Computed values

Formula, Space group, Case, Theory, Remark, Result, expt.
WS2, -, "nanosheet, in-plane ε_xx = ε_yy = -1%", SevenNet-0 (machine-learned potential), -, lowest optical-branch frequency at the BZ center (negative for an imaginary mode) 213.4 cm⁻¹, -
cubic LuIn3, "Pm-3m, #221", -, CHGNet 0.3.0 (machine-learned potential), -, G_H 5.51 GPa; Young's modulus E in the Hill approximation 16.02 GPa; elastic modulus C11 62.48 GPa; elastic modulus C12 55.15 GPa; elastic modulus C44 7.24 GPa; Poisson's ratio (Voigt–Reuss–Hill average) 0.454, -
η-AuSn4, "Ccce, #68", +1.5% biaxial (010) strain at constant perpendicular cell length, r²SCAN, -, density of states within about 0.2 eV of the Fermi energy 0.427 states/eV per atom; strain energy per atom 4.863 meV/atom; mean in-plane stress σ_∥ (positive = tensile) 1.864 GPa, -
zincblende SiGe, -, -, HSE06+SOC, -, calculated minimum direct band gap 2.510 eV, -
hexagonal WSSe, "P-6m2, #187", "P-6m2-ordered, unlike-pair fraction 5%", rev-vdW-DF2, -, calculated bandgap energy 0.5 eV, "WSSe (P3m1): optical gap = 1.84 eV (film, 1 layer, photoluminescence band centre)"
trigonal ZrSi7C8, "P3m1, #156", -, SevenNet-l3i5 (machine-learned potential), -, heat of formation -0.2 eV per atom, -
hexagonal SnGe, "P6_3mc, #186", -, GGA-PBEsol, -, heat of formation 0.0 eV per atom, -
sinoite (Si2N2O), -, "[001] axis strained by +1%, remaining dimensions unchanged", HSE06@PBE, -, calculated bandgap energy 6.3 eV, -
rhombohedral Al5P3As2, "R3m, #160", -, GFN1-xTB (tight binding), -, compression modulus 69 GPa, -
rhombohedral NaSbS2, "R-3m, #166", -, GGA-PBE, doubtful, orientationally averaged effective hole mass (harmonic average) 0.765 m0, -
monoclinic ScGa2BP4, "Pm, #6", at p = 4 GPa, GGA-PBE, -, maximum first-shell P–neighbour separation r_max 2.475 Å; dilatation ΔV/V -4.867 %, -
willemite-II Si3N4, "I-43d, #220", -1% (001) biaxial strain, PW91, -, calculated minimum direct band gap 4.249 eV, "unstrained Si3N4 (c (cubic), Fd-3m): band gap = 4.8 eV"
HfS2, P42/nmc, -, LDA, -, volume per atom 19 Å³/atom, -
trigonal Bi2TeSe, "P3m1, #156", +2.25% (0001) biaxial strain, PBE+D3(BJ), -, volume per atom 32 Å³/atom, -
trigonal Ga6PN5, "P31m, #157", +0.5% (0001) biaxial strain, GGA-PBEsol, -, strain perpendicular to the (0001) plane -0.239 %, -
monoclinic Ga3AlP2As2, "Cm, #8", +0.75% strain applied along the [001] axis, GGA-PBE, -, calculated bandgap energy 1.0 eV, -
monoclinic Co6PdNi, "Pm, #6", -, GGA-PBEsol, -, density of states within about 0.2 eV of the Fermi energy 1.114 states/eV per atom; spin polarisation in the vicinity of the Fermi level -74.00 %; highest spin magnetic moment among all atomic sites 1.690 Bohr magnetons, -
cubic CaZrO3, -, -, GGA-PBEsol, doubtful, orientationally averaged effective hole mass (harmonic average) 1.264 m0, -
tetragonal HfTaC2, "P4/mmm, #123", -, optB88-vdW, -, volume per atom 12 Å³/atom, -
tetragonal NiCu2Zn, "P4/mmm, #123", +0.8% strain applied along the [110] axis, GGA-PBE, -, density of states within about 0.2 eV of the Fermi energy 0.287 states/eV per atom; mean Fermi speed 6.299 10⁵ m/s; strain energy per atom 0.321 meV/atom; applied uniaxial stress (σ > 0 for tension) 1.322 GPa, -
monoclinic YSc2In2N5, "Cm, #8", -2% (001) biaxial strain, MACE-MPA-0 (machine-learned potential), -, strain energy per atom 11.03 meV/atom; mean in-plane stress σ_∥ (positive = tensile) -7.137 GPa, -
InGaS2, -, "nanosheet, in-plane ε_xx = ε_yy = +0.5%", MACE-MPA-0 (machine-learned potential), -, strain energy per atom 0.414 meV/atom; mean in-plane stress (σ_xx + σ_yy)/2 (negative in compression) 0.414 N/m, -
trigonal Ag3In, "P-3m1, #164", -1.2% (0001) biaxial strain, r²SCAN, -, density of states within about 0.2 eV of the Fermi energy 0.246 states/eV per atom; strain energy per atom 2.612 meV/atom; mean in-plane stress σ_∥ (positive = tensile) -1.833 GPa, -
orthorhombic HfNb3O8, "Immm, #71", -, MACE-MPA-0 (machine-learned potential), -, lowest optical-branch frequency at the BZ center (negative for an imaginary mode) 69.12 cm⁻¹, -